D019 Co3W, +1.5% (10-10) biaxial strain
functional: GGA-PBEsol
net moment: 0.21 μB/atom

ZnCu2Ti3 in P4/mmm
functional: GGA-PBEsol
net moment: 0.23 μB/atom

GeRu2O6 in P-31m
functional: DFT-LDA
net moment: 0.00 μB/atom

hexagonal FeGe in P6/mmm
functional: WC
net moment: 0.69 μB/atom
experiment: FeGe (P213): net moment = 0.5 μB/atom (on a bulk sample)

Pt2MnMg in Pmmm, +1.5% uniaxial deformation along [110]
functional: AM05
net moment: 0.00 μB/atom

CuAu2Ti in P4mm
functional: DFT-LDA
net moment: 0.08 μB/atom

MnFr2I2Cl4 in I4/mmm, +0.5% (001) biaxial strain
functional: TASK
net moment: 0.33 μB/atom

L21 SnCo2Sc, pressure: 10 GPa
functional: DFT-LDA
net moment: 0.24 μB/atom
experiment: SnCo2Sc (Fm-3m) at ambient pressure: saturation moment per atom = 0.255 μB (at 4.2 or 5 K)

Ru3Ga in Fm-3m
functional: HSE12s
net moment: 0.76 μB/atom

BaMnSO in P21/m, +2% biaxial strain in the (010) plane, other dimensions held
functional: r2SCAN+rVV10
net moment: 0.00 μB/atom

FeK2GeTe4 in I-42m
functional: PBE0-1/3
net moment: 0.50 μB/atom

Mo2VS3Se3 in P3m1
functional: optB88-vdW
remark: doubtful
net moment: 0.07 μB/atom